TiGe2F8 in C2/m was studied in r2SCAN+U+rVV10, where its volume per atom equals 14.2 Å^3/atom.
Within r2SCAN, HfRhIrGa in I-4m2 is found to have a volume per atom of 15.4 Å^3/atom.
Within r2SCAN, LaCe3Ac2N6 in C2/m is found to have a volume per atom of 18.1 Å^3/atom.
La5Ni2Te in I4/mcm was studied in r2SCAN, where its volume per atom equals 28.4 Å^3/atom.
Rb2Cu3PuF12 in P-1 was studied in r2SCAN+U, where its volume per atom equals 16.9 Å^3/atom.
Within r2SCAN+rVV10, C12H12Cl4N2Pd in P-1 is found to have a volume per atom of 11.3 Å^3/atom. In experiments on it, the volume is 11.74 Å³/atom (193 K, diffraction).
Within r2SCAN, Nb2Fe3Co in R-3m is found to have a volume per atom of 13.6 Å^3/atom.
Ag3SF2 in Immm was studied in r2SCAN, where its volume per atom equals 15.9 Å^3/atom.
Within r2SCAN, SrPt3Ge in Cmcm is found to have a volume per atom of 19.4 Å^3/atom.
Pd4Cu2Al in P1 was studied in r2SCAN, where its volume per atom equals 13.8 Å^3/atom.
SrAu2O4 in I4_1/a was studied in r2SCAN, where its volume per atom equals 14.0 Å^3/atom. Experiment gives it a volume of 13.88 Å³/atom (diffraction).
Within r2SCAN, Ba6PtAgAu2 in R3 is found to have a volume per atom of 43.5 Å^3/atom.
Within r2SCAN, ZrOF2 in Pnna is found to have a volume per atom of 17.9 Å^3/atom.
Within r2SCAN+rVV10, MnGeAsO in P4/nmm is found to have a volume per atom of 16.5 Å^3/atom.
TlBi2 in P6/mmm was studied in r2SCAN+rVV10, where its volume per atom equals 31.2 Å^3/atom.
Y4Au3Si in Pmm2 was studied in r2SCAN, where its volume per atom equals 23.7 Å^3/atom.
Within r2SCAN+U, Cs4BaPu3O12 in R-3 is found to have a volume per atom of 18.3 Å^3/atom.
Mn3B4 in Immm was studied in r2SCAN, where its volume per atom equals 8.1 Å^3/atom. Measurements on it find a volume of 8.24 Å³/atom (diffraction).
KPaO2S in P4mm was studied in r2SCAN, where its volume per atom equals 20.2 Å^3/atom.
CsGd2Ag3Te5 in Cmcm was studied in r2SCAN+rVV10, where its volume per atom equals 31.2 Å^3/atom. In the lab, it shows a volume of 31.20 Å³/atom (293 K, diffraction).
Within r2SCAN+U, Li4V5O10 in P1 is found to have a volume per atom of 9.4 Å^3/atom.
TiPdCuGa in F-43m was studied in r2SCAN, where its volume per atom equals 14.2 Å^3/atom.
NaAgMnCl6 in C2 was studied in r2SCAN+U+rVV10, where its volume per atom equals 23.7 Å^3/atom.
Rb3Y2PaTe6 in C2/m was studied in r2SCAN+rVV10, where its volume per atom equals 37.2 Å^3/atom.